DFT results

Calculations on orthorhombic Ba3AlAs3 (space group Cmce) with r2SCAN yield a V/N of 32.9 A^3/atom. Experimentally, it has a volume of 32.33 Å³/atom (200 K, diffraction).

With r2SCAN+rVV10, we obtain for hexagonal TiBe2 (space group P6/mmm) a formation enthalpy of -0.16 eV/atom.

With r2SCAN+rVV10, we obtain for hexagonal Ho6FeBi2 (space group P-62m) a V/N of 27.0 A^3/atom. As measured, Ho6FeBi2 (P-62m) has a volume of 27.00 Å³/atom (diffraction).

With r2SCAN, we obtain for the (001) surface of HfGe (space group Cmcm) a work function of 3.69 eV.

Calculations on cubic Mg2Ge with HSE06 yield a theoretical electronic band gap of 0.50 eV. Experimentally, it has a band gap of 0.57 eV.

Calculations on tetragonal MgZr3Zn4 (space group I4/mmm) with r2SCAN yield a formation enthalpy of -0.29 eV/atom.

Calculations on tetragonal BaEuZr2O6 (space group P4/mmm) with HSE06 yield a formation enthalpy of -3.38 eV/atom.

With r2SCAN, we obtain for perovskite KZnF3 a mass density of 4.04 g/cm3, an energy relative to the most stable decomposition products of -22 meV per atom and a cohesive energy Ec of 3.81 eV/atom. As measured, it has a density of 4.024 g/cm³ (cubic perovskite, 295 K, X-ray density).